Simulation summary

Calculations on LaLuO3 (P-3m1) with MACE-MPA-0+D3(BJ) (machine-learned potential) (remark: without LO-TO splitting) yield a highest Γ-point phonon frequency of 531 1/cm.
Calculations on In$_{4}$ZnCdO$_{8}$ (F$\bar{4}$3m, cubic) with MACE-MPA-0 (machine-learned potential) (remark: without LO-TO splitting) yield a highest Γ-point phonon frequency of 596 1/cm.
Calculations on TlMgH$_{3}$ (Pm$\bar{3}$m, cubic) with PET-OMAD-S (machine-learned potential) (remark: without LO-TO splitting) yield a highest Γ-point phonon frequency of 1169 1/cm.
With PBEsol, we obtain for ZrTi2N3 (P-3m1) (at 7.5 GPa) (remark: without LO-TO splitting) a highest Γ-point phonon frequency of 614 1/cm.
With PBE, we obtain for Al$_{2}$Ru (P$\bar{3}$m1, trigonal) (remark: doubtful: differences from other cells or methods may come from unequal k-meshes, smearings or other settings; without LO-TO splitting) a highest Γ-point phonon frequency of 339 1/cm.
With r²SCAN+D3(BJ)-ATM, we obtain for NaLuSSe (I4$_{1}$md, tetragonal) (remark: without LO-TO splitting) a highest Γ-point phonon frequency of 269 1/cm.
With MACE-MPA-0 (machine-learned potential), we obtain for WTa (Cmme, orthorhombic) (remark: without LO-TO splitting) a highest Γ-point phonon frequency of 176 1/cm.
Calculations on AlB$_{2}$P$_{2}$Sb (P3m1, trigonal) (at 10 GPa) with PBE+D3(BJ) (remark: without LO-TO splitting) yield a highest Γ-point phonon frequency of 783 1/cm.
With PBEsol, we obtain for MnLi$_{2}$N$_{2}$ (P$\bar{3}$m1, trigonal) (remark: without LO-TO splitting) a highest Γ-point phonon frequency of 675 1/cm.
With PBEsol, we obtain for a freestanding sheet of HfSeO (+1% biaxial strain in its plane) (remark: without LO-TO splitting) a highest Γ-point phonon frequency of 445 1/cm.
With LDA, we obtain for CuBiAsCl (P3m1) (remark: without LO-TO splitting) a highest Γ-point phonon frequency of 271 1/cm.
Calculations on ZnCdSSe (R3m, rhombohedral) (+0.5% biaxial strain in the (0001) plane) with Stillinger-Weber (force field) (remark: without LO-TO splitting) yield a highest Γ-point phonon frequency of 422 1/cm.
With Stillinger-Weber (force field), we obtain for ordered Hg$_{0.5}$Zn$_{0.5}$Te (R3m, rhombohedral) (+3% biaxial strain in the (0001) plane) (remark: without LO-TO splitting) a highest Γ-point phonon frequency of 258 1/cm.
With MACE-MPA-0 (machine-learned potential), we obtain for Ni$_{3}$V$_{13}$ (P4/mmm, tetragonal) (remark: without LO-TO splitting) a highest Γ-point phonon frequency of 269 1/cm.
With r2SCAN, we obtain for Cu$_{7}$InO$_{4}$ (C2/m, monoclinic) (remark: without LO-TO splitting) a highest Γ-point phonon frequency of 657 1/cm.
With SevenNet-l3i5 (machine-learned potential), we obtain for wurtzite InAs (remark: without LO-TO splitting) a highest Γ-point phonon frequency of 202 1/cm. When InAs (P63mc) is measured, the highest zone-centre phonon is 217.2 cm⁻¹ (nanostructure, 78 K, Raman scattering).